DFT results

r2SCAN gives Mg1 O3 Zn2 (#156) (under an applied pressure of 10 GPa) an average volume per atom of 11.1 Å3/atom. HSE06 predicts that double perovskite Sr₂AlTaO₆ (#225) (-1.2% strain applied along the [001] axis) has an average volume per atom of 11.7 Å3/atom. rMS-RPBEl predicts that chalcopyrite MgSnP₂ has an average volume per atom of 25.6 Å3/atom. PBEsol gives Cd4 Hg1 S2 Se3 (#160) an average volume per atom of 26.9 Å3/atom. HSE06 gives PdPtH6 (R-3) (+1.6% biaxial strain in the (10-10) plane) an average volume per atom of 8.9 Å3/atom. r2SCAN+SOC predicts that Au2 Sn1 Y1 (#139) has an average volume per atom of 21.3 Å3/atom. PET-OMAD-S (machine-learned potential) gives Al1 N4 Sc3 (#12) an average volume per atom of 10.5 Å3/atom. MS0 predicts that Cs2 Sb2 Se1 Te3 (#1) has an average volume per atom of 47.7 Å3/atom. MACE-MPA-0 (machine-learned potential) gives Ga1 Gd3 O1 (#221) (remark: not the ground state) an average volume per atom of 22.0 Å3/atom. In the lab, Se1 Ta2 (P4/nmm) shows a volume of 18.67 Å³/atom (diffraction). rVV10 gives Se1 Ta2 (#129) an average volume per atom of 19.8 Å3/atom. HSE06 gives Sr2ZnO2Br2 (C2/m) an average volume per atom of 22.2 Å3/atom. r2SCAN gives In1 S6 Y3 (#146) an average volume per atom of 24.6 Å3/atom. PBEsol gives Ga4 Pt3 Y1 (#123) an average volume per atom of 17.9 Å3/atom. MACE-MPA-0 (machine-learned potential) gives Hf1 Nb4 (#12) an average volume per atom of 19.0 Å3/atom. PBEsol gives Ag1 Cs1 Te1 (#194) an average volume per atom of 36.1 Å3/atom. PET-MAD-S 1.6 (machine-learned potential) predicts that CsRbNa2Se2 (P4mm) has an average volume per atom of 32.3 Å3/atom.